Simulation summary

1. BaSe2O6 (space group R3, No. 146): SevenNet-0+D3(BJ) (machine-learned potential) volume 23.4 Å³ per atom
2. Sc3In3Al2N8 (space group P2/m): CAM-B3LYP calculated smallest direct gap 6.303 eV
3. ZrHfNbN3 (space group P3m1): HSE06 volume 11.3 Å³ per atom
4. cubic dicalcium stannide (space group Fm-3m, No. 225): r2SCAN (remark: without LO-TO splitting) highest zone-center phonon 176 cm⁻¹
5. InIr2Hf (space group P4/mmm, No. 123): PET-OMat-S (machine-learned potential) shear modulus (Hill average) 81.65 GPa, Young's modulus (Hill average) 215.3 GPa, elastic constant C11 281.6 GPa, elastic constant C12 153.4 GPa, elastic constant C13 149.7 GPa, elastic constant C33 308.8 GPa
6. Hf3Ge3N8 (space group R-3m, No. 166), -1.5% isotropic strain within the (11-20) plane: HSE06 calculated smallest direct gap 2.796 eV
7. LaNiCu2 (space group R3m): PBEsol density of states within about 0.2 eV of the Fermi level 0.554 states/eV per atom, mean Fermi velocity 3.546 10⁵ m/s, shear modulus (Hill average) 31.20 GPa, Young's modulus (Hill average) 84.04 GPa, elastic constant C11 161.0 GPa, elastic constant C12 73.20 GPa
8. Bi2O2Se (bismuth oxyselenide) (space group I4/mmm, No. 139): optB88-vdW formation energy -1.11 eV per atom; vs experiment: formation enthalpy = -438 kJ/mol (give or take 0.035, at 298 K, from decomposition pressures)
9. NaZn2AlSe3S (space group Cm): MACE-MPA-0 (machine-learned potential) bulk modulus 46 GPa
10. BaBiPO6 (space group P312): MACE-MPA-0 (machine-learned potential) volume 15.4 Å³ per atom
11. Ag3Au2Zn (space group P4/mmm), on the lattice of Mg3Au2Zn: HSE06 calculated band gap 0.00 eV
12. Tl4GeBi2S (space group I-42m, No. 121): SevenNet-l3i5 (machine-learned potential) lowest optical phonon at the zone centre (negative if imaginary) 15.64 cm⁻¹